Computed values

## tetragonal PtRhCo8 (P4/m, No. 83), (001) biaxial strain, ε∥ = +3%, ε⊥ = 0
r²SCAN results
calculated band gap: 0.00 eV

## In2AlTeSe2 (Cm), -3% biaxial strain in the (001) plane
r²SCAN+D3(BJ) results
volume: 28.8 Å³ per atom

## hexagonal Mo3WSe8 (P-6m2, No. 187)
HSE06+D3(BJ) results
calculated smallest direct gap: 1.737 eV

## SnAu2H8 (P-1), -1.6% uniaxial strain along [100]
rev-vdW-DF2 results
volume: 11.3 Å³ per atom

## MoH3F3 (R3m), at 4 GPa
evGW0@r²SCAN results
calculated smallest direct gap: 5.838 eV

## tetragonal Sr2HfTiSe6 (P4mm, No. 99)
PET-MAD-S 1.6 (machine-learned potential) results
volume: 27.1 Å³ per atom

## tetragonal CoPd7Si2 (I4/mmm, No. 139)
DFT-LDA results
calculated band gap: 0.00 eV

## SrBi2O6 (P-31m), at 2.5 GPa
r²SCAN results
volume: 15.6 Å³ per atom
observed: SrBi2O6 (P-31m) at ambient pressure: volume = 15.77 Å³/atom (diffraction)